Computed values

Calculations on MgTiNi4 intermetallic (space group F-43m) with DFT-r2SCAN yield a V/N of 12.4 Å3/atom.

Calculations on the barium copper gold arsenide Ba4CuAuAs2 (space group P4/mmm) with DFT-HSE06 yield a V/N of 31.6 Å3/atom.

Calculations on Co3Al4 intermetallic (space group I4/mmm) ((001) biaxial strain, ε = +0.75%) with DFT-PBEsol yield a V/N of 12.4 Å3/atom.

Calculations on Al4Ga4TeSe7 (space group P3m1) ((0001) biaxial strain, ε = +1.5%) with PET-MAD-S 1.6+D3(BJ) (machine-learned potential) yield a V/N of 25.8 Å3/atom.

Calculations on Ca2Pt2Zn intermetallic (space group Immm) with r2SCAN+SOC yield a V/N of 20.8 Å3/atom.

When unstrained SiC (P3m1) is measured, the volume is 10.34 Å³/atom (diffraction). Calculations on 15R-SiC (under uniaxial strain of -0.8% in the [1-100] direction) with PET-OMAD-S (machine-learned potential) yield a V/N of 10.3 Å3/atom.

Calculations on Nb6Mo intermetallic (space group C2/m) with PET-OMat-S (machine-learned potential) yield a V/N of 17.9 Å3/atom.

With AM05, we obtain for Ge2TeS3 (space group C2) a V/N of 27.9 Å3/atom.

With DFT-PBEsol, we obtain for CsCdAlP2 (space group C2/m) a V/N of 27.6 Å3/atom.

Calculations on Tl2MnSiTe4 (space group I-42m) with SevenNet-l3i5 (machine-learned potential) yield a V/N of 32.5 Å3/atom.

With MACE-MPA-0 (machine-learned potential), we obtain for NiAg2Al3 (space group P3m1) a V/N of 15.6 Å3/atom.

Calculations on the cobalt rhodium hydride CoRhH6 (space group R-3) with DFT-r2SCAN yield a V/N of 6.2 Å3/atom.

When VB (Cmcm) is measured, the volume is 9.16 Å³/atom (295 K, diffraction). With SevenNet-0 (machine-learned potential), we obtain for the vanadium boride VB (space group Pnma) a V/N of 9.2 Å3/atom.

Calculations on Hg2MgSTe2 (space group P3m1) with DFT-PBEsol yield a V/N of 30.5 Å3/atom.

With DFT-PBEsol, we obtain for the hafnium indium nitride Hf2InN (space group R-3m) (under uniaxial strain of +2% in the [11-20] direction) a V/N of 16.5 Å3/atom.

In the lab, HgO (Imm2) shows a volume of 16.13 Å³/atom (diffraction). Calculations on HgO (space group F-43m) with r2SCAN+D3(BJ) yield a V/N of 17.8 Å3/atom.

With MACE-MPA-0 (machine-learned potential), we obtain for Co3Ni2 (space group R-3m) a V/N of 10.9 Å3/atom.

Calculations on BaPdZn3 intermetallic (space group Pm-3m) (under 6 GPa) with DFT-r2SCAN yield a V/N of 21.6 Å3/atom.

With r2SCAN+D4, we obtain for Bi3Ga2AlCd3Te3 (space group Cm) (Cm ordering, 56% unlike pairs) a V/N of 33.2 Å3/atom.

Calculations on HfPdCuIn intermetallic (space group F-43m) with LAK yield a V/N of 17.7 Å3/atom.

With DFT-r2SCAN, we obtain for Fe3Co4Pt3 intermetallic (space group P3m1) a V/N of 12.9 Å3/atom.

With DFT-PBEsol, we obtain for PtCu15 intermetallic (space group P-6m2) a V/N of 11.6 Å3/atom.

Calculations on In2PdBr4Cl2 (space group I4/mmm) (under uniaxial strain of -0.5% in the [001] direction) with SevenNet-0 (machine-learned potential) yield a V/N of 29.6 Å3/atom.

With DFT-PBEsol, we obtain for the titanium zirconium ruthenium nitride Ti2ZrRuN4 (space group P-6m2) (under 3 GPa) a V/N of 10.1 Å3/atom.